{"formula": "GeSiSn₂", "sg": "P3m1, no. 156", "xc": "PET-MAD-S 1.6 (machine-learned potential)", "cell volume per atom [Å^3/atom]": 28}
{"formula": "N₆NbTa₅", "sg": "Cm, no. 8", "case": "at 5 GPa", "xc": "DFT-PBE", "cell volume per atom [Å^3/atom]": 11}
{"formula": "BiTe₄V", "sg": "Cmmm, no. 65", "case": "at 0.5 GPa", "xc": "DFT-PBE", "cell volume per atom [Å^3/atom]": 34}
{"formula": "Si₃Sn", "sg": "R3m, no. 160", "case": "+3% uniaxial strain along [0001]", "xc": "RPBE", "cell volume per atom [Å^3/atom]": 25}
{"formula": "TiSiO4", "sg": "P2", "case": "-1% biaxial strain in the (001) plane", "xc": "DFT-PBEsol", "cell volume per atom [Å^3/atom]": 16}
{"formula": "barium carbonate", "sg": "R32, no. 155", "xc": "DFT (LDA)", "cell volume per atom [Å^3/atom]": 16, "experimental value": "BaCO3 (Pnma): volume = 15.22 Å³/atom (diffraction)"}
{"formula": "O₈ScTa₂Y", "sg": "P2, no. 3", "case": "+1.6% biaxial strain in the (001) plane", "xc": "SevenNet-l3i5 (machine-learned potential)", "cell volume per atom [Å^3/atom]": 13}
{"formula": "GeSi", "sg": "I-4m2, no. 119", "xc": "MACE-MPA-0 (machine-learned potential)", "cell volume per atom [Å^3/atom]": 22}